At the HSE06 level, CuC₄N₂H₄Cl₂ [C2/m] shows a max abs(m) in Cu atomic spheres of 0.69 μB. At the HSE06 level, K3AgNi2Cl9 [P-3m1] shows a max abs(m) in Ni atomic spheres of 1.61 μB and a max abs(m) in Ag atomic spheres of 0.26 μB. According to HSE06, ZnV3O8 [Cm] has a max abs(m) in V atomic spheres of 0.74 μB. At the HSE06 level, Ag2CrO2 [P-3m1] shows a max abs(m) in Cr atomic spheres of 2.43 μB. According to HSE06, Rb₃Ag₂ZnF₉ [P3̄m1] has a max abs(m) in Ag atomic spheres of 0.54 μB and a max abs(m) in F atomic spheres of 0.17 μB. At the HSE06 level, RbKFeCl₄ [P2₁] shows a max abs(m) in Fe atomic spheres of 3.48 μB. At the HSE06 level, NiScO(BO₃) [Pmc2₁] shows a max abs(m) in Ni atomic spheres of 1.71 μB. At the HSE06 level, LaScTcO₆ [C2] shows a max abs(m) in Tc atomic spheres of 0.49 μB. At the HSE06 level, C₂₄H₂₆Co [P1̄] shows a max abs(m) in Co atomic spheres of 0.91 μB. According to HSE06, Ni₂HfSe₃ [P2₁/m] has a max abs(m) in Ni atomic spheres of 0.88 μB. According to HSE06, Cu3Nb2O8 [P-1] has a max abs(m) in Cu atomic spheres of 0.75 μB and a max abs(m) in O atomic spheres of 0.13 μB. When Cu3Nb2O8 (P-1) is measured, the ordered moment is 0.69 μB (triclinic, polar helicoidal magnetic phase, powder, for Cu, 1.6 K). At the HSE06 level, Ag6TeF12 [R-3] shows a max abs(m) in Ag atomic spheres of 0.21 μB.